[HSE06] Mg2P2O7·2H2O [C2]: calculated least direct gap = 7.81 eV
[HSE06] beta-BrHfN [No. 166]: calculated least direct gap = 3.48 eV
[HSE06] F3PbTl [No. 62]: calculated least direct gap = 4.66 eV
[HSE06] BaCu2S4Sn [No. 40]: calculated least direct gap = 2.03 eV [experiment: BaCu2S4Sn (trigonal, P31): band gap 1.88 eV]
[HSE06] FeGe2I6 [C2/m]: calculated least direct gap = 1.83 eV
[r²SCAN] CaPb2TeO6 [C2/c]: calculated least direct gap = 3.49 eV
[HSE06] AlB3O6 [No. 44]: calculated least direct gap = 6.73 eV
[HSE06] In2Te3 [No. 4]: calculated least direct gap = 1.89 eV [experiment: In2Te3 (F-43m): smallest direct gap 1.14 eV (298 K)]
[HSE06] B2BaO6Zr [No. 148]: calculated least direct gap = 6.06 eV
[r²SCANh] CaN2Si [No. 46]: calculated least direct gap = 3.38 eV, density = 3.24 g/cm³, energy above competing phases = 109 meV/atom [experiment: CaN2Si (orthorhombic, Pbca): optical gap 4.16 eV (approximate value, diffuse reflection spectrum)]
[HSE06] F3NNa2Sr2 [No. 166]: calculated least direct gap = 2.29 eV
[r²SCAN] Ba2CoSi2O7 [P-421m]: calculated least direct gap = 2.17 eV
[HSE06] LaNaO2 [No. 141]: calculated least direct gap = 4.55 eV, density = 4.91 g/cm³
[HSE06] Cl2I2Nb [No. 71]: calculated least direct gap = 1.86 eV
[HSE06] CaCl5CsMg [No. 15]: calculated least direct gap = 6.69 eV
[HSE06] Pt2Au2S3 [I41/amd]: calculated least direct gap = 2.13 eV
[r²SCAN+U] FeF4 [Cmce]: calculated least direct gap = 1.82 eV
[r²SCAN] MnSb2Te4 [R-3m]: calculated least direct gap = 0.76 eV
[HSE06] Zr3MoO8 [I-42m]: calculated least direct gap = 3.39 eV
[HSE06] KI [Fm-3m]: calculated least direct gap = 5.03 eV [experiment: band gap 6.17 eV]
[r²SCAN+rVV10] FrCsPdBr4 [Pmmm]: calculated least direct gap = 1.65 eV
[HSE06] PbS2Sn [No. 8]: calculated least direct gap = 1.47 eV
[HSE06] AsK2LiS4 [No. 121]: calculated least direct gap = 3.20 eV
[r²SCAN] O5V2 [No. 164]: calculated least direct gap = 2.26 eV [experiment: O5V2 (Pmmn): smallest direct gap 2.3 eV (powder, diffuse reflectance)]